Computed values

With r²SCAN, we obtain for orthorhombic cobalt arsenide sulfide (CoAsS) (Pca2$_1$) a r2SCAN-BTE phonon thermal conductivity at room temperature, maximised over all directions of 32.02 W/(m K).

Calculations on BaSrMgSb2 (Cmc21) with r²SCAN+rVV10 yield a theoretical band gap of 0.83 eV.

With r²SCANh, we obtain for CuPt-ordered GaAlAs2 (R3m) a volume of 22.7 Å3/atom.

With HSE06, we obtain for CuGa2AsSe2 (I-4m2) a theoretical smallest direct gap of 0.89 eV.

With r²SCAN+rVV10, we obtain for rhombohedral K$_2$TiSi$_3$O$_9$ (R3) a formation energy of -3.00 eV per atom. In experiments on K2TiSi3O9 (wadeite, P63/m), the formation enthalpy is -4395.1 kJ/mol (298 K, drop-solution calorimetry).

With HSE06, on the structure from r²SCANh, of the electrons alone, at long wavelengths, we obtain for cubic dimagnesium silicide a refractive index n (HSE06) of 3.585 and a Δn (HSE06) of 0.000. As measured, Mg2Si (Fm-3m) has a refractive index of 4 (at 550 nm, approximate value).

Calculations on orthorhombic BaCu$_2$Al$_3$ (Cmcm) with r²SCAN yield a net magnetization of 0.00 μ_B/atom.

With HSE06 with spin-orbit coupling where it matters, at 300 K, we obtain for chalcopyrite zinc tin diarsenide (I-42d) a hole density-of-states effective mass (HSE06) of 0.53 m₀.

Calculations on monoclinic MnCo$_2$Ni$_8$ (C2/m) with r²SCAN yield a bulk modulus of 206 GPa.

With PBEsol, with the gap widened to HSE06's, we obtain for Cd2TeS (I-42d) an optical dielectric constant ε$_∞$ with the gap opened to match HSE06 of 6.4 and a total (electronic + ionic) dielectric constant with the gap shifted to that of HSE06 of 10.1.

With r²SCAN, we obtain for 211 MAX phase Hf$_2$AlC a hyperbolic bandwidth of 0.00 eV, a CIELAB chroma of 5, a L* colour parameter of 71, an a* (+ red, − green) of 3, a yellowness (b*) of 4 and a lowest plasma energy ħω_p over all polarisations of 2.39 eV.

Calculations on monoclinic YSc$_3$O$_6$ (P2$_1$/m) with the Bethe-Salpeter equation (on r²SCAN's bands) yield a Bethe-Salpeter binding energy E$_b$ of the first singlet exciton of 0.405 eV, an exciton singlet–triplet splitting of 14.3 meV and an energy spacing from the lowest singlet exciton (S$_1$) to the first nondark one of 274 meV.

Calculations on Ba2ZnAs2 (Ibam) with r²SCAN yield a volume of 30.7 Å3/atom. When it is measured, the volume is 30.14 Å³/atom (200 K, diffraction).

With HSE06, we obtain for Cs2MgS2 (Ibam) a theoretical smallest direct gap of 4.01 eV, a density ρ of 3.47 g/cm3 and an E$_{compound}$ − E$_{competing}$ phases of -40 meV/atom.

Calculations on ThAuSi (P-6m2) with r²SCAN yield a density ρ of 11.36 g/cm3, an E$_{compound}$ − E$_{competing}$ phases of -27 meV/atom, an atomisation energy per atom of 5.51 eV per atom and a density of states at the Fermi level of 0.76 per eV per atom.

With r²SCANh, we obtain for orthorhombic calcium titanium trioxide (Pnma) a net magnetization of 0.00 μ_B/atom.

With r²SCAN+rVV10 with the gap of HSE06, with independent particles, we obtain for triclinic Ge$_2$Te$_3$ (P-1) an extinction coefficient κ of the film at a wavelength of 365 nm of 1.41 and a film RI at 365 nm of 3.11.

With r²SCAN+DMFT at 600 K with U = 12 eV, paramagnetic, with an assumed rate for phonons, we obtain for NiOsO4 (Cmmm) (u: 12.0, double counting: following, bands: r2scan, kelvin: 600) a DMFT-calculated dc resistivity in the PM phase at 600 K of 582 uOhm cm and a paramagnetic DMFT Seebeck coefficient at 600 K of 8.8 μV/K.

Calculations on orthorhombic MoPd$_2$ (Immm) with r²SCAN+rVV10 yield a bulk modulus of 250 GPa.

Calculations on monoclinic Cu$_2$TiSe$_3$ (C2/m) with r²SCAN+rVV10 yield a theoretical band gap of 0.28 eV.

With AMSET (on r²SCAN's bands), we obtain for YInSe3 (R3m) an electron mobility in the photodiode of 120.6 cm²/(V s) and a mobility μ$_p$ of holes in the photodiode material of 19.7 cm²/(V s).

With rev-vdW-DF2, we obtain for rhombohedral ordered Bi$_2$Te$_{2.5}$S$_{0.5}$ (R-3m) a theoretical smallest direct gap of 0.24 eV.

Calculations on trigonal Ti$_4$In$_2$CO (P-3m1) with HSE06 yield a theoretical band gap of 0.00 eV.

Calculations on CdAu2O4 (I41/a) with r²SCAN+U yield a density ρ of 10.64 g/cm3 and an E$_{compound}$ − E$_{competing}$ phases of -125 meV/atom.

Calculations on Ce3IrI3 (I4132) with r²SCAN yield a density ρ of 6.61 g/cm3, an E$_{compound}$ − E$_{competing}$ phases of -23 meV/atom and an atomisation energy per atom of 4.63 eV per atom.

Calculations on Na2UTeO7 (Imma) with HSE06 yield a theoretical smallest direct gap of 3.53 eV.

Calculations on tetragonal Tm$_2$CoIn$_8$ (P4/mmm) with r²SCAN yield a bulk modulus of 68 GPa.

Calculations on rhombohedral magnesium carbodiimide (MgCN$_2$) (R-3m) with r²SCAN yield a formation energy of -0.75 eV per atom. In experiments on it, the formation enthalpy is -61 kcal/mol (298 K).

Calculations on palmierite-type strontium orthovanadate with a calculation of effective masses (r²SCAN on HSE06's structure, without spin-orbit coupling) yield a splitting between the top two valence bands at the VBM of 0.00 eV.

With HSE06, we obtain for trigonal ZrSnSe$_4$ (P-3m1) a net magnetization of 0.00 μ_B/atom.

With r²SCAN+rVV10, we obtain for orthorhombic CaBi$_2$O$_5$ (Pbca) a highest Bi-209 NQR transition frequency of 86.6 MHz.

Calculations on monoclinic Ga$_4$Al$_2$O$_9$ (C2/m) with HSE06 yield a theoretical smallest direct gap of 4.83 eV.